1. Al2PSb (space group R3m), 2 GPa: DFT-PBE calculated smallest direct gap 0.404 eV
2. In3P2As (space group P3m1), ordered P3m1 structure with 17% unlike-atom pairs: DFT (LDA) volume 25.7 Å³/atom
3. Ga2CuIn (space group P4/mmm): DFT-PBEsol density 7.573 g/cm³, mean distance to the nearest neighbour 2.871 Å, lattice constant a 4.060 Å, lattice constant c 4.227 Å, mean distance from the Ga site to its 12 nearest neighbours 2.911 Å
4. Li2BiNbO6 (space group R3): revPBE (remark: doubtful) hole mass (harmonic mean over directions) 2.930 m_e
5. C40 VSi2 (space group P6422), -2.4% uniaxial strain along [11-20]: DFT-r2SCAN density of states within about 0.2 eV of the Fermi level 0.549 states/eV per atom, uniaxial stress, positive in tension -10.00 GPa
6. CuAlTi2O6 (space group R3): DFT-r2SCAN (remark: doubtful) mean electronic relative permittivity 8.158, long-wavelength refractive index (mean over directions) 2.856
7. rock-salt TiN (space group Fm-3m), -3% biaxial strain parallel to (001): optB86b-vdW density of states within about 0.2 eV of the Fermi level 0.394 states/eV per atom, mean Fermi velocity 7.377 10⁵ m/s, energy relative to the unstrained cell 43.09 meV/atom, mean in-plane stress, positive in tension -25.32 GPa
8. NiSn (space group Pnma), -0.75% uniaxial strain along [001]: DFT-PBEsol lowest optical phonon at the zone centre (negative if imaginary) 86.98 cm⁻¹
9. WVS2Te2 (space group P3m1): DFT-PBE net moment 0.13 μB/atom
10. Ti3Ta5C4 (space group P3m1), -0.5% [0001] uniaxial strain: DFT-PBEsol volume 13.1 Å³/atom
11. Ni2PAs (space group P-6m2), +2% biaxial strain parallel to (0001): BLYP volume 14.9 Å³/atom
12. SnGeS2 (space group Cm): DFT-PBEsol density 4.939 g/cm³, mean distance to the nearest neighbour 2.626 Å, lattice constant a 6.854 Å, lattice constant b 3.900 Å, lattice constant c 6.800 Å, β of the conventional cell 109.1 °
13. CdZnTe2 (space group P3m1), +1.5% biaxial strain parallel to (0001): PBEsol+D3 lowest optical phonon at the zone centre (negative if imaginary) 31.71 cm⁻¹
14. SiGe (space group Pmma): DFT (LDA) (remark: without LO-TO splitting) top optical phonon 491 cm-1; vs experiment: Si0.5Ge0.5 (diamond-type random alloy, Fd-3m): highest zone-centre phonon = 490 cm⁻¹ (film, 300 K, Raman scattering)
15. FePt2Ni9 (space group P4/mmm), +1% biaxial strain parallel to (110): EAM (force field) energy relative to the unstrained cell 2.234 meV/atom, mean in-plane stress, positive in tension 3.142 GPa
16. Hf3S4Se2 (space group P-3m1), +1% biaxial strain parallel to (0001): PBE+D3(BJ) strain normal to the (0001) plane -0.399 %
17. Ba2PbSnO6 (space group C2/m): HSE06@PBE calculated band gap 0.93 eV
18. In2GaAlN4 (space group P-42m): MACE-MPA-0 (machine-learned potential) bulk modulus 132 GPa
19. SrCaZrTiO6 (space group P4/n), -1.2% [110] uniaxial strain: DFT-PBE volume 12.7 Å³/atom
20. Sb4S3SeTe2, ultrathin sheet, uniaxially strained by +2% along a shortest lattice vector: DFT-PBEsol energy relative to the unstrained cell 2.248 meV/atom, uniaxial stress, positive in tension 1.280 N/m
21. NiAs-type VP: DFT-PBEsol density of states within about 0.4 eV of the Fermi level 0.606 states/eV per atom
22. InGaNSb (space group R3m): optB88-vdW energy of formation 0.08 eV/atom
23. 2H-WSe2 (space group P6_3/mmc), +1.6% uniaxial deformation along [1-100], cell otherwise fixed: PBE+D3(BJ) lowest optical phonon at the zone centre (negative if imaginary) 25.44 cm⁻¹
24. Na2CaNiF7 (space group Ima2): PBE+U largest spin moment on one atom 2.340 μB